{"compound": "β-tin nitride", "method": "PET-OMAD-S (machine-learned potential)", "remark": "without LO-TO splitting", "top zone-centre optical mode [1/cm]": 755}
{"compound": "Ge1 O4 Zr1", "space_group": "No. 115", "method": "DFT-PBEsol", "remark": "without LO-TO splitting", "top zone-centre optical mode [1/cm]": 704, "experimental value": "Ge1 O4 Zr1 (I41/a): highest zone-centre phonon 802 cm⁻¹ (powder, Raman spectroscopy)"}
{"compound": "Ca1 O6 Sn1 Zr2", "space_group": "No. 123", "method": "DFT-PBE", "remark": "without LO-TO splitting", "top zone-centre optical mode [1/cm]": 759}
{"compound": "MoSTe", "space_group": "R3m", "system": "+2.4% biaxial strain in the (0001) plane", "method": "PBE+D3(BJ)", "remark": "without LO-TO splitting", "top zone-centre optical mode [1/cm]": 399}
{"compound": "As2 Ti1 W1", "space_group": "No. 44", "method": "DFT-PBEsol", "remark": "without LO-TO splitting", "top zone-centre optical mode [1/cm]": 341}
{"compound": "B2 ZrRu", "system": "+2.4% biaxial strain in the (001) plane, other dimensions held", "method": "DFT (LDA)", "remark": "without LO-TO splitting", "top zone-centre optical mode [1/cm]": 172}
{"compound": "O2 Pb1 Se1 Zr1", "space_group": "No. 123", "system": "at 5 GPa", "method": "DFT-PBE", "remark": "without LO-TO splitting", "top zone-centre optical mode [1/cm]": 426}
{"compound": "Bi1 Ca1 Hg1", "space_group": "No. 216", "method": "DFT-PBEsol", "remark": "without LO-TO splitting", "top zone-centre optical mode [1/cm]": 144}
{"compound": "Ga6AlSb3As4", "space_group": "R3m", "method": "PET-OMat-S (machine-learned potential)", "remark": "without LO-TO splitting", "top zone-centre optical mode [1/cm]": 348}
{"compound": "PtS2", "space_group": "P-3m1", "system": "-1% biaxial strain in the (0001) plane", "method": "MACE-MPA-0+D3(BJ) (machine-learned potential)", "remark": "doubtful: it relaxed to a cell whose proportions differ from the given one's by over 8%; without LO-TO splitting", "top zone-centre optical mode [1/cm]": 329, "experimental value": "PtS2 (P-3m1): highest zone-centre phonon 343 cm⁻¹ (film, Raman)"}
{"compound": "CdZn2O3", "space_group": "I-4m2", "system": "-0.75% biaxial strain in the (001) plane", "method": "PET-MAD-S 1.6+D3(BJ) (machine-learned potential)", "remark": "without LO-TO splitting", "top zone-centre optical mode [1/cm]": 537}
{"compound": "cadmium chloride", "space_group": "No. 225", "method": "PBE+D3(BJ)", "remark": "without LO-TO splitting", "top zone-centre optical mode [1/cm]": 200}
{"compound": "La1 Li1 O9 Sn3 Sr1", "space_group": "No. 156", "method": "SevenNet-0 (machine-learned potential)", "remark": "without LO-TO splitting", "top zone-centre optical mode [1/cm]": 803}
{"compound": "In2BiSbTe4", "space_group": "C2/m", "method": "PET-OMat-S (machine-learned potential)", "remark": "without LO-TO splitting", "top zone-centre optical mode [1/cm]": 113}
{"compound": "B2 Mg1 O6 Zr1", "space_group": "No. 148", "system": "on the lattice of MgB2TiO6", "method": "DFT-PBEsol", "remark": "without LO-TO splitting", "top zone-centre optical mode [1/cm]": 1279}
{"compound": "rhodium dioxide", "system": "2D sheet, +2% biaxial strain in its plane", "method": "PET-OMat-S (machine-learned potential)", "remark": "without LO-TO splitting", "top zone-centre optical mode [1/cm]": 496}
{"compound": "Cl6 Si1 Zn1", "space_group": "No. 148", "method": "DFT-PBE", "remark": "without LO-TO splitting", "top zone-centre optical mode [1/cm]": 351}
{"compound": "Bi1 Ga1 In2 O6", "space_group": "No. 146", "method": "DFT-PBE", "remark": "without LO-TO splitting", "top zone-centre optical mode [1/cm]": 575}
{"compound": "phosphorus trioxide", "space_group": "No. 227", "method": "CHGNet 0.3.0+D3(BJ) (machine-learned potential)", "remark": "without LO-TO splitting", "top zone-centre optical mode [1/cm]": 623}
{"compound": "Pt2 Sn1 Zn1", "space_group": "No. 216", "system": "at 16 GPa", "method": "DFT-PBEsol", "remark": "without LO-TO splitting", "top zone-centre optical mode [1/cm]": 192}
{"compound": "cubic zinc sulfide", "system": "+1.5% biaxial strain in the (001) plane", "method": "Stillinger-Weber (force field)", "remark": "without LO-TO splitting", "top zone-centre optical mode [1/cm]": 470, "experimental value": "unstrained ZnS (F-43m): highest zone-centre phonon 276.9 cm⁻¹ (inelastic neutron scattering at room temperature)"}
{"compound": "Ge1 Mg2 N4 Si1", "space_group": "No. 7", "method": "PET-OMAD-S (machine-learned potential)", "remark": "without LO-TO splitting", "top zone-centre optical mode [1/cm]": 864}
{"compound": "GaAlN2", "space_group": "R-3m", "system": "on the lattice of ScAlN2", "method": "PET-MAD-S 1.6+D3(BJ) (machine-learned potential)", "remark": "without LO-TO splitting", "top zone-centre optical mode [1/cm]": 643}
{"compound": "Zn4SeTe3", "space_group": "Pm", "method": "Stillinger-Weber (force field)", "remark": "without LO-TO splitting", "top zone-centre optical mode [1/cm]": 306}